Calculations on PrSmO3 (space group No. 156) with HSE06 hybrid DFT yield a highest spin magnetic moment among all atomic sites of 4.890 μ_B.

Calculations on CoAuBi4 (space group C2/m) with DFT-LDA yield a density of electronic states g(E) within roughly 0.2 eV on either side of the Fermi level of 0.621 states/eV per atom.

Calculations on ordered InAs0.5P0.5 (space group No. 115) (uniaxial strain ε = -1% along [001]) with PET-OMAD-S (machine-learned potential) yield a lowest q = 0 optical phonon frequency ν_opt (minus sign if imaginary) of 57.79 1/cm.

As measured, unstrained Nb2Se3 (P21/m) has a volume of 20.02 Å³/atom (diffraction). Calculations on Nb2Se3 (space group No. 11) (uniaxial strain ε = +1.2% along [100]) with GFN1-xTB (tight binding) yield a mean atomic volume of 18 Å^3/atom.

Calculations on ordered Sc0.5Ga0.5N (space group No. 115) with DFT (PBE) yield a lattice parameter along the a axis of 3.348 Å, a unit-cell parameter c of 4.722 Å, a density ρ of 4.476 g/cc and a nearest-neighbor distance averaged over all atoms of 2.029 Å.

With AM05, we obtain for CoCu7In4 (space group No. 164) a mean atomic volume of 14 Å^3/atom.

With DFT (PBEsol), we obtain for ordered AlAs0.5P0.5 (space group No. 44) a computed band gap of 0.0 eV.

With DFT-LDA, we obtain for AuBiH4 (space group No. 65) (at 6 GPa) a density of electronic states g(E) within roughly 0.2 eV on either side of the Fermi level of 0.210 states/eV per atom.

Calculations on BiSbO2Se2 (space group No. 65) with RPBE yield a density of electronic states g(E) within roughly 0.2 eV on either side of the Fermi level of 0.483 states/eV per atom.

With DFT-LDA, we obtain for ordered Sn0.5Ge2.5Pb2 (space group No. 82) (remark: doubtful: it includes the strain energy of another functional's geometry) an enthalpy of formation of 0.2 eV atom⁻¹.

When Tl (P63/mmc) is measured, the C13 is 29.9 GPa (α-Tl, hcp), the C33 is 52.8 GPa (single crystal, 300 K, ultrasonic pulse-echo), the C44 is 7.3 GPa (hexagonal, single crystal, 298 K), the Poisson's ratio is 0.45 (α-Tl, hcp), the longitudinal speed of sound is 1.63 km/s (hcp) and the transverse speed of sound is 480 m/s. Calculations on Tl (space group No. 194) with r2SCAN meta-GGA yield a C13 of 26.60 GPa, a C33 of 57.90 GPa, a C44 of 7.86 GPa, a Poisson's ratio (Voigt–Reuss–Hill average) of 0.428, a longitudinal acoustic velocity (polycrystalline average) of 1.839 km/s and a transverse acoustic velocity v_T in polycrystalline form of 0.651 km/s.

Calculations on B2 NiAl (space group Pm-3m) (+1.5% biaxial strain in the (001) plane, other dimensions held) with DFT (PBE) yield a density of electronic states g(E) within roughly 0.2 eV on either side of the Fermi level of 0.429 states/eV per atom and a Fermi velocity averaged over the Fermi surface of 7.184 10⁵ m/s.

In the lab, ZnSO4 (Pnma) shows a = 8.58, b = 6.73, c = 4.77 Å (diffraction, on the paper's own axes) and a density of 3.8 g/cm³. Calculations on alpha-ZnSO4 with DFT (PBE) yield a lattice parameter along the a axis of 8.702 Å, a lattice constant b of 6.835 Å, a unit-cell parameter c of 4.845 Å, a density ρ of 3.721 g/cc and a nearest-neighbor distance averaged over all atoms of 1.572 Å.

With rev-vdW-DF2, we obtain for NiZnO4 (space group No. 38) an enthalpy of formation of -0.7 eV atom⁻¹.

Calculations on Pb2Si4C3Ge3 (space group No. 156) with rev-vdW-DF2 yield a density ρ of 6.279 g/cc, a nearest-neighbor distance averaged over all atoms of 2.200 Å, a lattice parameter along the a axis of 3.168 Å, a unit-cell parameter c of 23.75 Å and a mean first-shell distance ⟨R⟩ for the Pb site of 3.148 Å.

Experimentally, AlSb (F-43m) has a volume of 28.86 Å³/atom (diffraction). With DFT-LDA, we obtain for cubic AlSb a mean atomic volume of 28 Å^3/atom.

Calculations on DyNiSn4 (space group No. 65) with DFT (PBE) yield a lattice parameter along the a axis of 4.409 Å, a lattice constant b of 28.64 Å and a unit-cell parameter c of 4.484 Å.

With DFT (PBE), we obtain for α-quartz SiO2 (space group P3221) (-1% biaxial strain in the (0001) plane) an energy relative to the unstrained structure of 0.999 meV per atom and an average in-plane stress (tensile positive) of -0.801 GPa.

In the lab, unstrained CuCrO2 (R-3m) shows a band gap of 3.2 eV. Calculations on CuCrO2 (space group No. 12) (under biaxial strain of +0.5% in the (001) plane) with DFT (PBEsol) yield a computed band gap of 1.2 eV.

Calculations on ordered Sn3P0.5As1.5 (space group No. 166) (at 1 GPa) with DFT (PBEsol) (remark: doubtful) yield a density of electronic states g(E) within roughly 0.2 eV on either side of the Fermi level of 0.288 states/eV per atom.

Calculations on ordered Cd0.8Hg0.2S (space group No. 44) with DFT (PBEsol) (remark: without LO-TO splitting) yield a highest optical phonon frequency at Γ of 291 1/cm.

With DFT (PBE), we obtain for L12 Ni3Ge (space group No. 221) (at 8 GPa) a lowest q = 0 optical phonon frequency ν_opt (minus sign if imaginary) of 174.9 1/cm.

Experimentally, unstrained B (β-rhombohedral, R-3m) has a static permittivity of 10.6. Calculations on α-B (space group R-3m) (+3.6% shear strain between [1-100] and [0001]) with DFT (PBEsol) yield a static dielectric constant κ of 10.

Calculations on thiospinel FeIn2S4 (in the ferromagnetic phase) with DFT (PBE) yield a magnetic moment of 0.6 Bohr magnetons per atom.